We ran PBE on ThUTe2 [P4/mmm] and found that its mean atomic volume is 27.6 Å^3/atom.

We ran DD-r²SCANH with spin-orbit coupling on SrZnAsF [P4/nmm] and found that its smallest vertical gap relative to the band gap Eg, both from DD-r2SCANH is 0.00 eV.

We ran r2SCAN on Tl₂Y [Imma, No. 74] and found that its theoretical density is 10.06 g/cm3, its formation energy ΔEcp relative to the most competing phases is 110 meV/atom, its cohesion energy is 3.03 eV per atom and its density of states at the Fermi level is 0.65 per eV per atom.

When MoNbSi₄ [P6₄22, No. 181] is calculated with r2SCAN, the theoretical energy gap is 0.00 eV.

We ran r2SCAN on ZnSnP2 [R3m] and found that its theoretical density is 4.51 g/cm3, its formation energy ΔEcp relative to the most competing phases is 57 meV/atom and its cohesion energy is 3.09 eV per atom. When ZnSnP2 (chalcopyrite, I-42d) is measured, the density is 4.53 g/cm³ (from lattice constants).

When MnCuLu₂O₅ [Pmn2₁, No. 31] is calculated with r2SCAN, the theoretical density is 7.76 g/cm3, the formation energy ΔEcp relative to the most competing phases is 48 meV/atom and the cohesion energy is 6.15 eV per atom.

When YGeB [P-6m2] is calculated with r2SCAN, the theoretical density is 6.03 g/cm3, the formation energy ΔEcp relative to the most competing phases is 230 meV/atom, the cohesion energy is 5.28 eV per atom and the density of states at the Fermi level is 0.17 per eV per atom.

When CrMn₂SbO₆ [R3, No. 146] is calculated with r2SCAN, the mean atomic volume is 11.2 Å^3/atom. Measurements on CrMn2SbO6 (P21/c) find a volume of 10.63 Å³/atom (300 K, diffraction).

We ran HSE06 on MoS₂ [C2/m, No. 12] and found that its theoretical energy gap is 0.00 eV.

When Ni₄Hf₃Sb₄ [I4̄2m, No. 121] is calculated with HSE06, the theoretical smallest direct band-gap energy Eg,dir is 1.29 eV.

We ran PBE on NaCoAlH5 [P4/nmm] and found that its net magnetic moment μ is 0.00 Bohr magnetons per atom.

We ran r2SCAN on ScPtGe [P-6m2] (no spin) and found that its theoretical density is 10.00 g/cm3, its cohesion energy is 5.63 eV per atom and its density of states at the Fermi level is 0.34 per eV per atom.

We ran r²SCAN+D4 on HfGeTe₄ [Cmc2₁, No. 36] and found that its net magnetic moment μ is 0.00 Bohr magnetons per atom.

We ran r2SCAN on Tc₂LaKO₆ [P4/mmm, No. 123] and found that its max. atomic moment is 1.38 μ_B, its saturation magnetic polarisation Js is 0.00 T and its FM stabilisation energy against the most favourable competing order is -399.7 meV per magnetic atom.

We ran an optimally tuned hybrid (PBE-based) on PbS2O7 [P-1] and found that its tuned fraction of short-range exact exchange is 34.3 % and its spread of the WF selected for tuning is 1.09 Å².

When WMnCo₂O₆ [R3, No. 146] is calculated with r²SCAN+U, the theoretical density is 6.84 g/cm3.

We ran r²SCAN+U on Bi2NiGaO6 [P4mm] and found that its max. atomic moment is 1.11 μ_B, its saturation magnetic polarisation Js is 0.00 T, its magnitude of the spin polarisation P at the Fermi energy is 0.0 % and its FM stabilisation energy against the most favourable competing order is -35.6 meV per magnetic atom.

We ran r2SCAN on Na3(O2)2 [P-4m2] and found that its theoretical density is 2.46 g/cm3, its formation energy ΔEcp relative to the most competing phases is 35 meV/atom, its cohesion energy is 3.10 eV per atom and its density of states at the Fermi level is 0.32 per eV per atom.

When MgV3O4 [C2/m] is calculated with r²SCAN+U, the max. atomic moment is 2.19 μ_B, the saturation magnetic polarisation Js is 0.00 T and the FM stabilisation energy against the most favourable competing order is -291 meV per magnetic atom.

We ran r²SCAN+rVV10 on CoAsS₃ [Pnma, No. 62] and found that its net magnetic moment μ is 0.00 Bohr magnetons per atom.

When MnCO₃·2H₂O [C2/c, No. 15] is calculated with r²SCAN+U+rVV10, the ΔEf is -1.41 eV per atom.

We ran PBE on NbCrO₄ [I4₁md, No. 109] and found that its net magnetic moment μ is 0.00 Bohr magnetons per atom.

When CdRbBr₃ [I4/mcm, No. 140] is calculated with r2SCAN, the mean atomic volume is 32.6 Å^3/atom.

When Ta₅Ge₂C₃ [R3̄m, No. 166] is calculated with PBE, the theoretical density is 13.19 g/cm3, the formation energy ΔEcp relative to the most competing phases is 25 meV/atom, the cohesion energy is 7.67 eV per atom and the density of states at the Fermi level is 0.42 per eV per atom.